Calculated properties

At the PET-OMat-S (machine-learned potential) level, Cr9Ir in C2/m shows a Hill shear modulus of 105.2 GPa, a VRH Young's modulus of 270.3 GPa, a ν_VRH of 0.285, a polycrystalline longitudinal elastic wave velocity vl of 6.171 km/s, a polycrystalline transverse sound velocity of 3.384 km/s and a Debye temperature from elastic constants of 491.5 K.

In the lab, NpIn3 (Pm-3m) shows an ordered moment of 1.5 μB (for Np, 4 K, Mössbauer spectroscopy). At the LDA level, cubic NpIn3 in No. 221 shows a Hill shear modulus of 50.33 GPa, a VRH Young's modulus of 125.3 GPa, a largest local spin magnetic moment μ_spin of 3.789 Bohr magnetons, a ν_VRH of 0.245, a polycrystalline longitudinal elastic wave velocity vl of 3.756 km/s and a polycrystalline transverse sound velocity of 2.182 km/s.

At the PET-OMat-S (machine-learned potential) level, monoclinic Sc2Hf2Pd9Pt3 in No. 12 shows a Hill shear modulus of 77.33 GPa, a VRH Young's modulus of 201.5 GPa, a ΔE vs. I4/mmm order of -1.278 meV atom⁻¹, a ν_VRH of 0.303, a polycrystalline longitudinal elastic wave velocity vl of 4.619 km/s and a polycrystalline transverse sound velocity of 2.457 km/s.

According to MACE-MPA-0+D3(BJ) (machine-learned potential), monoclinic Ba3Sr2ZnO6 in No. 5 has a Hill shear modulus of 37.11 GPa, a VRH Young's modulus of 94.56 GPa, a ν_VRH of 0.274, a polycrystalline longitudinal elastic wave velocity vl of 4.599 km/s, a polycrystalline transverse sound velocity of 2.566 km/s and a Debye temperature from elastic constants of 322.3 K.

According to PET-OMat-S (machine-learned potential), tetragonal Fe6Cu3PdRu2 in No. 123 has a Hill shear modulus of 75.34 GPa, a VRH Young's modulus of 195.0 GPa, an elastic constant C11 of 289.1 GPa, an elastic constant C12 of 69.66 GPa, an elastic constant C13 of 131.7 GPa and an elastic constant C33 of 186.7 GPa.

According to PET-OMAD-S+D3(BJ) (machine-learned potential), triclinic C16H4Br4N4 in No. 2 (remark: doubtful: it relaxed to a cell whose proportions differ from the given one's by over 8%) has a Hill shear modulus of 6.10 GPa, a VRH Young's modulus of 16.20 GPa and a ν_VRH of 0.328.

At the PET-OMat-S (machine-learned potential) level, Nb7Cu in I4/mmm shows a Hill shear modulus of 23.87 GPa, a VRH Young's modulus of 68.21 GPa, an elastic constant C11 of 202.8 GPa, an elastic constant C12 of 151.9 GPa, an elastic constant C13 of 130.3 GPa and an elastic constant C33 of 206.9 GPa.

At the PET-OMAD-S (machine-learned potential) level, hexagonal PdGe in No. 194 shows a Hill shear modulus of 31.18 GPa, a VRH Young's modulus of 86.82 GPa, a ΔE (vs. Pnma phase) of 108.9 meV atom⁻¹ and a ν_VRH of 0.392.

At the PET-OMat-S (machine-learned potential) level, Nb3W4Mo in I4/mmm (I4/mmm order with 50% unlike pairs) shows a Hill shear modulus of 78.75 GPa, a VRH Young's modulus of 213.0 GPa, a highest Γ-point phonon frequency of the simulation cell of 264.9 1/cm, a ΔE vs. P4/mmm order of -0.780 meV atom⁻¹, a ν_VRH of 0.352 and a polycrystalline longitudinal elastic wave velocity vl of 5.019 km/s.

At the PET-OMAD-S (machine-learned potential) level, triclinic ordered Hf0.75Ti0.25RhSi in No. 2 shows a Hill shear modulus of 85.61 GPa, a VRH Young's modulus of 221.7 GPa, a highest Γ-point phonon frequency of the simulation cell of 400.6 1/cm, a ΔE vs. Pm order of 0.837 meV atom⁻¹, a ν_VRH of 0.295 and a polycrystalline longitudinal elastic wave velocity vl of 5.384 km/s.

At the SG4 level, In5Ga2N7 in R3m shows a Hill shear modulus of 56.82 GPa, a VRH Young's modulus of 150.7 GPa, an elastic constant C11 of 233.1 GPa, an elastic constant C12 of 101.2 GPa, an elastic constant C13 of 87.98 GPa and an elastic constant C33 of 282.0 GPa.

At the r²SCAN level, tetragonal Ba5As2OSe in No. 123 shows a Hill shear modulus of 23.14 GPa, a VRH Young's modulus of 58.12 GPa, an elastic constant C11 of 81.02 GPa, an elastic constant C12 of 18.14 GPa and an elastic constant C13 of 20.78 GPa.

According to PET-OMat-S (machine-learned potential), monoclinic CdSnSTe in No. 8 has a Hill shear modulus of 8.36 GPa, a VRH Young's modulus of 21.91 GPa, a ν_VRH of 0.310, a polycrystalline longitudinal elastic wave velocity vl of 2.286 km/s, a polycrystalline transverse sound velocity of 1.199 km/s and a Debye temperature from elastic constants of 131.7 K.

At the PBEsol level, cubic CsAsCl6 in No. 216 (on the lattice of CsVCl6) shows a Hill shear modulus of 2.72 GPa, a VRH Young's modulus of 7.28 GPa, an elastic constant C11 of 9.56 GPa, an elastic constant C12 of 6.65 GPa and an elastic constant C44 of 4.11 GPa.

At the PET-OMat-S (machine-learned potential) level, monoclinic Ta2IrNi8 in No. 12 shows a Hill shear modulus of 86.29 GPa, a VRH Young's modulus of 228.8 GPa, a ν_VRH of 0.325, a polycrystalline longitudinal elastic wave velocity vl of 5.159 km/s, a polycrystalline transverse sound velocity of 2.625 km/s and a Debye temperature from elastic constants of 379.0 K.

At the EAM (force field) level, orthorhombic Co3Ni5 in No. 25 shows a Hill shear modulus of 71.40 GPa, a VRH Young's modulus of 187.9 GPa, a ν_VRH of 0.316, a polycrystalline longitudinal elastic wave velocity vl of 5.476 km/s, a polycrystalline transverse sound velocity of 2.840 km/s and a Debye temperature from elastic constants of 425.2 K.